Computed values

SCAN gives Ba4Ru6O19 (I23) a volume per atom of 14.3 Å3/atom. r2SCAN gives the (151) surface of YPbSnGe (Cmcm) a surface energy of 0.59 J/m2. r²SCAN+rVV10 predicts that CsLa2PS2 (R-3m) has a density of 4.56 g/cm^3, an energy above the lowest-energy combination of other phases of 2 meV per atom and an atomisation energy per atom of 5.22 eV/atom. HSE06 gives Zr5Mo11TcSbO48 (Cm) a calculated bandgap of 2.38 eV. r2SCAN predicts that Nb11VB23H (Cm) has a net magnetic moment μ of 0.00 μ_B/atom. r²SCAN+rVV10 gives HgBeTe2 (I-42d) a density of 6.97 g/cm^3, an energy above the lowest-energy combination of other phases of 13 meV per atom and an atomisation energy per atom of 2.71 eV/atom. HSE06 gives ScRhO3 (Ibca) a calculated bandgap of 2.35 eV. r²SCAN+rVV10 predicts that Y2Se3 (C2/m) has a density of 4.84 g/cm^3, an energy above the lowest-energy combination of other phases of -69 meV per atom and an atomisation energy per atom of 5.54 eV/atom. As measured, Y2Se3 (Fddd) has a density of 5.13 g/cm³. r2SCAN gives Li2ZnGeO4 (Pc) a volume per atom of 10.8 Å3/atom. r²SCAN+U ΔSCF, scaled to measurement predicts that NaSr2YMg8N8 (C2/m) has an estimated lowest 4f→5d absorption energy of Ce³⁺ of 1.96 eV. r2SCAN predicts that the (100) surface of TiMnCo (Imma) has a surface energy of 2.42 J/m2. r²SCAN+rVV10 predicts that Tl4ZrS4 (P-1) has a volume per atom of 26.3 Å3/atom. When it is measured, the volume is 26.31 Å³/atom (296 K, diffraction). r2SCAN gives Li2Cu2SiTe3Se (Pnma) an E_form of -0.52 eV/atom. r2SCAN gives phenacite-type Ge3N4 a calculated bandgap of 2.55 eV. r2SCAN gives a He interstitial (He_i) in Ti4TaN6 (C2/m) a M_tot(host cell + one He atom) − M_tot(host cell) of 0.00 μB. HSE06 predicts that La3In2Ga3O12 (Ia-3d) has a calculated minimum direct energy gap of 4.55 eV.